Simulation summary

With r2SCAN+rVV10, we obtain for GePrZr (I4/mmm, tetragonal) a volume of 24.9 Å³/atom.
Calculations on InAlCl4 (I41/a) with r2SCAN+rVV10 yield a volume of 28.2 Å³/atom. Experimentally, InAlCl4 (Pnma) has a volume of 29.78 Å³/atom (298 K, diffraction).
Calculations on LaPdSb (P63mc) with r2SCAN yield a volume of 25.5 Å³/atom.
Calculations on AcLaMg$_{4}$ (F-43m, cubic) with r2SCAN yield a volume of 29.4 Å³/atom.
Calculations on LaZrAs (I4/mmm) with r2SCAN+rVV10 yield a volume of 24.7 Å³/atom.
With r2SCAN, we obtain for brownmillerite Al$_{2}$Ca$_{2}$O$_{5}$ a volume of 11.3 Å³/atom.
With r2SCAN, we obtain for CoSi$_{2}$Sm (Cmcm, orthorhombic) a volume of 16.7 Å³/atom.
With r2SCAN+rVV10, we obtain for Hf5Hg3C4 (P-3m1) a volume of 15.5 Å³/atom.
Calculations on GeSbTi (Pnma, orthorhombic) with r2SCAN yield a volume of 19.0 Å³/atom. In experiments on GeSbTi (P4/nmm), the volume is 18.76 Å³/atom (295 K, diffraction).
Calculations on AlAcO3 (Pm-3m) with r2SCAN yield a volume of 11.5 Å³/atom.
Calculations on Al$_{2}$Cu$_{2}$S$_{3}$Se (Cmm2, orthorhombic) with HSE06+D3 yield a volume of 18.6 Å³/atom.
Calculations on BeHf (Pm-3m, cubic) with r2SCAN+rVV10 yield a volume of 15.0 Å³/atom.
With r2SCAN, we obtain for Cu$_{2}$GeS$_{4}$Ti (Cm, monoclinic) a volume of 17.4 Å³/atom.
With r2SCAN, we obtain for NdNiSb (P6$_{3}$/mmc, hexagonal) a volume of 22.7 Å³/atom.
With r2SCAN, we obtain for CmNiSi$_{3}$ (I4mm, tetragonal) a volume of 15.9 Å³/atom.
With r2SCAN, we obtain for NdRhSi (P4/nmm, tetragonal) a volume of 20.2 Å³/atom.
With r2SCAN+D4, we obtain for FNZr (Pmmn, orthorhombic) a volume of 12.7 Å³/atom.
With r2SCAN, we obtain for HfPSe (P4/nmm, tetragonal) a volume of 20.0 Å³/atom.
Calculations on Ni$_{3}$Sc (Pm-3m, cubic) with r2SCAN yield a volume of 12.4 Å³/atom.
Calculations on Al$_{2}$Y (Fd-3m, cubic) with r2SCAN yield a volume of 20.2 Å³/atom.
With r2SCAN, we obtain for gamma''-NbNi3 (I4/mmm) a volume of 12.1 Å³/atom. Experimentally, NbNi3 (I4/mmm) has a volume of 12.14 Å³/atom (diffraction).
Calculations on Bi$_{2}$F$_{7}$K (R-3m, rhombohedral) with r2SCAN yield a volume of 16.9 Å³/atom.
With PBE, we obtain for As$_{2}$CsRh$_{2}$ (I4/mmm, tetragonal) a volume of 24.5 Å³/atom.
With r2SCAN, we obtain for H$_{10}$K$_{2}$Mg$_{3}$Na$_{2}$ (I4/mmm, tetragonal) a volume of 12.8 Å³/atom.
Calculations on AcBa$_{2}$Pb (Fm-3m, cubic) with r2SCAN+rVV10 yield a volume of 42.3 Å³/atom.
Calculations on Ge$_{2}$PPd$_{6}$ (P-62m, hexagonal) with BEEF-vdW yield a volume of 15.3 Å³/atom.
Calculations on Lu3Zr4Pd8 (I4/mmm) with r2SCAN yield a volume of 19.0 Å³/atom.
Calculations on N$_{3}$Ti$_{4}$Zn$_{2}$ (P-3m1, trigonal) with r2SCAN yield a volume of 11.7 Å³/atom.
Calculations on Ti2AlN (P63/mmc) with r2SCAN+rVV10 yield a volume of 13.0 Å³/atom.
With PBEsol, we obtain for Pb2BiF7 (Cm) a volume of 15.5 Å³/atom.
With r2SCAN+rVV10, we obtain for Ag$_{2}$S (Cmcm, orthorhombic) a volume of 19.4 Å³/atom. In experiments on Ag2S (P21/c), the volume is 18.90 Å³/atom (diffraction).
Calculations on olivine-type GeMg$_{2}$Se$_{4}$ with r2SCAN+rVV10 yield a volume of 23.7 Å³/atom.